{"formula": "monoclinic MnF3", "sg": "C2/c, No. 15", "measured": "volume = 12.55 Å³/atom (diffraction)", "xc": "r2SCAN+U+rVV10", "volume [A^3/atom]": 12.0}
{"formula": "orthorhombic NiMnSi", "sg": "Pnma, No. 62", "xc": "r2SCAN", "volume [A^3/atom]": 12.0}
{"formula": "rhombohedral CuLaO3", "measured": "volume = 11.54 Å³/atom (diffraction)", "xc": "r2SCAN+U", "volume [A^3/atom]": 11.5}
{"formula": "monoclinic Mg8Bi2Te5", "sg": "C2, No. 5", "xc": "r2SCAN+rVV10", "volume [A^3/atom]": 32.8}
{"formula": "monoclinic NbSc2O5", "sg": "P21, No. 4", "case": "spin polarization neglected", "xc": "r2SCAN", "volume [A^3/atom]": 13.1}
{"formula": "cubic Nb4GaS8", "sg": "F-43m, No. 216", "measured": "volume = 19.15 Å³/atom (50 K, diffraction)", "xc": "r2SCAN", "volume [A^3/atom]": 19.4}
{"formula": "orthorhombic AlGe4", "sg": "Pmma, No. 51", "xc": "r2SCAN", "volume [A^3/atom]": 21.6}
{"formula": "CuSbTeSe", "sg": "P3m1", "xc": "r2SCAN+rVV10", "volume [A^3/atom]": 25.7}
{"formula": "trigonal CoF2", "sg": "P-31m, No. 162", "measured": "CoF2 (P42/mnm): volume = 11.69 Å³/atom (diffraction)", "xc": "r2SCAN+U+rVV10", "volume [A^3/atom]": 11.3}
{"formula": "orthorhombic BeZnSe2", "sg": "Pca21, No. 29", "xc": "r2SCAN+rVV10", "volume [A^3/atom]": 19.6}
{"formula": "tetragonal VMn2S4", "sg": "I4/mmm, No. 139", "xc": "r2SCAN+rVV10", "volume [A^3/atom]": 17.2}
{"formula": "orthorhombic CrCl2", "sg": "Pnnm, No. 58", "measured": "volume = 23.00 Å³/atom (diffraction)", "xc": "r2SCAN+rVV10", "volume [A^3/atom]": 22.1}
{"formula": "Mo3Fe2", "sg": "P4/mbm", "case": "no spin", "xc": "r2SCAN", "volume [A^3/atom]": 13.5}
{"formula": "trigonal ScB3S6", "sg": "P-31c, No. 163", "xc": "r2SCAN+rVV10", "volume [A^3/atom]": 22.5}
{"formula": "tetragonal Sn2ZnMn2Mg", "sg": "P4mm, No. 99", "xc": "r2SCAN", "volume [A^3/atom]": 20.0}
{"formula": "orthorhombic SnIr2B", "sg": "Pmmn, No. 59", "xc": "r2SCAN", "volume [A^3/atom]": 14.6}
{"formula": "triclinic NbLi4O5", "sg": "P-1, No. 2", "xc": "r2SCAN", "volume [A^3/atom]": 9.3}
{"formula": "monoclinic Pt3NiMo2", "sg": "Cm, No. 8", "xc": "r2SCAN", "volume [A^3/atom]": 14.4}
{"formula": "GeBi", "sg": "P-3m1", "xc": "r2SCAN+rVV10", "volume [A^3/atom]": 30.8}
{"formula": "monoclinic ZrSr2Se4", "sg": "P2/c, No. 13", "xc": "r2SCAN", "volume [A^3/atom]": 28.7}
{"formula": "triclinic Ti12Cs23O35", "sg": "P1, No. 1", "xc": "HSE06", "volume [A^3/atom]": 23.8}
{"formula": "triclinic Be4Si2BPN8", "sg": "P1, No. 1", "xc": "r2SCAN", "volume [A^3/atom]": 7.8}
{"formula": "tetragonal Sn2AgHf", "sg": "I4/mmm, No. 139", "xc": "r2SCAN", "volume [A^3/atom]": 21.3}
{"formula": "triclinic HfScC2N5", "sg": "P-1, No. 2", "xc": "r2SCAN+rVV10", "volume [A^3/atom]": 10.3}